DFT results

crystal	symmetry	case	observed	functional	remark	result
orthorhombic V2Ag5Au3	Amm2	-	-	SevenNet-0 (machine-learned potential)	doubtful: it relaxed to a cell whose proportions differ from the given one's by over 8%	transverse speed of sound in a polycrystal 1.488 km/s; elastic Debye temperature 194.9 K
monoclinic TaNb2CN2	Cm	-	-	r2SCAN+SOC	-	volume 11.0 Å³ per atom
rhombohedral Li2CdGeBr6	R3	-	-	DFT-PBEsol	-	static dielectric constant 17.6
orthorhombic InAl5Sb6	C222	-	-	PET-OMat-S+D3(BJ) (machine-learned potential)	-	mean lattice thermal conductivity at 300 K 15.31 W/(m K); mean lattice thermal conductivity at 300 K with a single isotope of each element 15.44 W/(m K)
beta-Ga2Se3	-	(001) in-plane biaxial strain of +0.8%	unstrained Ga2Se3 (β, Cc): band gap = 1.98 eV (300 K, electrical)	DFT-HSE06	-	theoretical smallest direct gap 2.078 eV; energy relative to the unstrained cell 0.715 meV/atom; mean in-plane stress, positive in tension 0.552 GPa
In2GaN3	P-3m1	+1.5% uniaxial strain along [0001]	-	GFN1-xTB (tight binding)	-	energy relative to the unstrained cell 1.160 meV/atom; uniaxial stress, positive in tension 1.837 GPa
NbW2	Fd-3m	-	-	mBEEF	-	theoretical band gap 0.00 eV
trigonal Na2LaAgI6	P-3m1	-	-	DFT-HSE06	-	theoretical smallest direct gap 3.805 eV; elastic constant C11 8.13 GPa; elastic constant C12 5.43 GPa; elastic constant C13 1.16 GPa; elastic constant C33 11.39 GPa; elastic constant C44 -0.41 GPa
Cr2PdNi3P3	Amm2	-	-	DFT-r2SCAN	-	density 7.348 g/cm³; mean distance to the nearest neighbour 2.294 Å; lattice constant a 3.538 Å; lattice constant b 10.41 Å; lattice constant c 5.885 Å; mean distance from Pd to its 11 nearest neighbours 2.642 Å
Rb2ZrF4Cl2	C2/m	-	-	DFT-r2SCAN	doubtful	electron effective mass 5.13 electron masses
rhombohedral ScAgSSe	R3m	-	-	DFT-PBEsol	-	bulk modulus 73 GPa
trigonal MgPd3Pt2	P-3m1	-	-	DFT-PBEsol	-	formation energy -0.27 eV per atom
thortveitite-type In2Si2O7	-	under uniaxial strain of +1% in the [001] direction	In2Si2O7 (C2/m): a = 6.626, b = 8.604, c = 4.707 Å (single crystal, 300 K, single-crystal X-ray diffraction, on the paper's own axes); unstrained In2Si2O7 (C2/m): density = 5112 kg/m³	DFT-HSE06	-	lattice constant a 6.619 Å; lattice constant b 8.606 Å; lattice constant c 4.763 Å; density 4.998 g/cm³; mean distance to the nearest neighbour 1.715 Å; shortest distance from O to its first shell of neighbours 1.611 Å
ZrAl2Si	I4/mmm	-	-	DFT-PBEsol	-	bulk modulus 118 GPa
monoclinic BaLaI5	C2/c	-	-	evGW@r2SCAN	-	theoretical band gap 4.70 eV
hexagonal RuSn	P63/mmc	-	-	HISS	without LO-TO splitting	highest zone-center phonon 206 cm⁻¹